Computed values

| formula | space group | case | functional | remark | result | expt. |
|---|---|---|---|---|---|---|
| rocksalt yttrium monosulfide | - | - | GW (G0W0@PBE) | - | mean density of states in a window of roughly ±0.2 eV centred on EF 0.443 states/eV per atom; average Fermi velocity 8.925 10⁵ m/s | - |
| BaVNiP2 | I-4m2 | +2% biaxial strain in the (001) plane, other dimensions held | OFR2 | - | mean density of states in a window of roughly ±0.2 eV centred on EF 0.342 states/eV per atom; near-EF spin polarization 63.60 %; maximum local spin moment 1.178 μ_B | - |
| TiPdGe | P6̄2m | - | DFT (r2SCAN) | - | mean density of states in a window of roughly ±0.2 eV centred on EF 0.471 states/eV per atom | - |
| L12 NbRu₃ | Pm3̄m | - | DFT (PBEsol) | - | mean density of states in a window of roughly ±0.2 eV centred on EF 1.107 states/eV per atom; average Fermi velocity 4.841 10⁵ m/s | - |
| Hf₂ZrTiSi₄ | Pm | -3% [100] uniaxial strain | DFT (PBEsol) | - | mean density of states in a window of roughly ±0.2 eV centred on EF 0.246 states/eV per atom; strain energy per atom 13.68 meV/atom; axial stress under uniaxial loading (tensile positive) -8.915 GPa | - |
| TiNiGe | P6̄2m | +1.6% equibiaxial strain in (101̄0) | optPBE-vdW | - | mean density of states in a window of roughly ±0.2 eV centred on EF 0.715 states/eV per atom; strain energy per atom 5.259 meV/atom; mean biaxial stress (tension positive) 3.696 GPa | - |
| CuGa₂Te₄ | I4̄2m | relaxed from the Fmm2 structure | rMS-RPBEl | - | mean density of states in a window of roughly ±0.2 eV centred on EF 0.493 states/eV per atom | - |
| Ru₃Rh | Pmm2 | - | DFT (PBEsol) | - | mean density of states in a window of roughly ±0.2 eV centred on EF 0.870 states/eV per atom; average Fermi velocity 5.171 10⁵ m/s | - |
| VCo₂ | Immm | same cell size and shape as VPt₂ | optB88-vdW | doubtful | mean density of states in a window of roughly ±0.2 eV centred on EF 1.754 states/eV per atom; average Fermi velocity 2.066 10⁵ m/s; near-EF spin polarization -43.02 %; maximum local spin moment 1.351 μ_B | - |
| LaGa2 | P6/mmm | - | DFT (PBEsol) | - | mean density of states in a window of roughly ±0.2 eV centred on EF 0.569 states/eV per atom; average Fermi velocity 4.471 10⁵ m/s | - |
| manganese diboride | P6/mmm | same cell size and shape as NbB₂ | WC | - | mean density of states in a window of roughly ±0.2 eV centred on EF 0.524 states/eV per atom; average Fermi velocity 2.839 10⁵ m/s; near-EF spin polarization 43.76 %; maximum local spin moment 2.945 μ_B | unstrained MnB2 (P6/mmm): ordered moment = 2.6 μB (for Mn, 77 K) |
| V₅RhIn₂ | P4̄m2 | +3% [100]/[001] shear strain | r2SCAN-L | - | mean density of states in a window of roughly ±0.2 eV centred on EF 0.723 states/eV per atom | - |
| ReNi₄Pd₂Zn | P4̄m2 | - | MGGAC | - | mean density of states in a window of roughly ±0.2 eV centred on EF 0.767 states/eV per atom | - |
| Sc₂Au | I4/mmm | - | DFT-LDA | - | mean density of states in a window of roughly ±0.2 eV centred on EF 1.874 states/eV per atom; average Fermi velocity 2.113 10⁵ m/s | - |
| CuInSn2O6 | R3 | - | DFT (PBEsol) | - | mean density of states in a window of roughly ±0.2 eV centred on EF 0.722 states/eV per atom | - |
| KMnAs | P4/nmm | - | LDA (VWN) | not the ground state | mean density of states in a window of roughly ±0.2 eV centred on EF 0.726 states/eV per atom; near-EF spin polarization -29.42 %; maximum local spin moment 1.792 μ_B | ordered moment = 4.03 μB (for Mn, at 14 K, by neutron diffraction) |
| Ca2Pd6Ga | C2/m | +2% uniaxial strain along [100], other dimensions held | DFT (r2SCAN) | - | mean density of states in a window of roughly ±0.2 eV centred on EF 0.322 states/eV per atom; strain energy per atom 3.476 meV/atom; axial stress under uniaxial loading (tensile positive) 3.003 GPa | - |
| Nb₂Co | P3̄m1 | - | DFT (PBEsol) | - | mean density of states in a window of roughly ±0.2 eV centred on EF 0.898 states/eV per atom; near-EF spin polarization 30.04 %; maximum local spin moment 0.962 μ_B; magnetocrystalline anisotropy energy (MAE, easy axis positive) 0.021 meV/atom; MAE density (easy axis if positive) 0.228 MJ/m³; mL (most magnetic element) 0.051 μ_B | - |
| CoCu₂Al₄ | C2/m | - | DFT-LDA | - | mean density of states in a window of roughly ±0.2 eV centred on EF 0.478 states/eV per atom | - |
| Ti₃S₄Te₂ | P3̄m1 | -0.75% equibiaxial strain in (0001) | mBEEF | - | mean density of states in a window of roughly ±0.2 eV centred on EF 0.357 states/eV per atom | - |
| NbRhCo₄ | F4̄3m | FM configuration | MS-PBEl | - | mean density of states in a window of roughly ±0.2 eV centred on EF 0.994 states/eV per atom; near-EF spin polarization -57.39 %; maximum local spin moment 1.669 μ_B | - |
| PuPt | Cmcm | - | DFT (r2SCAN) | - | mean density of states in a window of roughly ±0.2 eV centred on EF 1.409 states/eV per atom; average Fermi velocity 2.415 10⁵ m/s; near-EF spin polarization 65.64 %; maximum local spin moment 5.094 μ_B | - |
| TaW₇ | Immm | - | rev-vdW-DF2 | - | mean density of states in a window of roughly ±0.2 eV centred on EF 0.370 states/eV per atom | - |
| Y₄AuAsSe₂ | P2/m | - | OFR2 | - | mean density of states in a window of roughly ±0.2 eV centred on EF 0.566 states/eV per atom | - |